DFT results

Compound & Symmetry & measured & Theory & Remark & Result \\
\hline
CePt & #63 & volume 23.78 Å³/atom (diffraction) & PBEsol & - & mean atomic volume 22.4 Å^3/atom \\
SrPdF6 & #166 & - & LDA & doubtful: it includes the strain energy of another functional's geometry & ΔE_f -2.53 eV/atom \\
TmMg3 & #221 & - & r2SCAN & - & density of states within about 0.2 eV of the Fermi energy 2.624 states/eV per atom; average Fermi velocity 1.782 10⁵ m/s; spin polarization ratio near the Fermi energy -73.59 %; highest spin moment of any atom 1.509 μB \\
AgAu2CuIn2 & P3m1 & - & TM & - & calculated bandgap 0.00 eV \\
HfSiO4 & Cmmm & - & mBJ & - & direction-averaged hole mass m_h (harmonic mean) 1.944 m₀ \\
Ni3Pb4 & C2/m & - & MACE-MPA-0 (machine-learned potential) & - & ΔE_f 0.10 eV/atom \\
Fe2Pd2Ni3 & #12 & - & PBEsol & - & density of states within about 0.2 eV of the Fermi energy 0.969 states/eV per atom; spin polarization ratio near the Fermi energy -70.42 %; highest spin moment of any atom 2.816 μB \\
VFeCoRh & #47 & - & PBEsol & - & mean atomic volume 11.6 Å^3/atom \\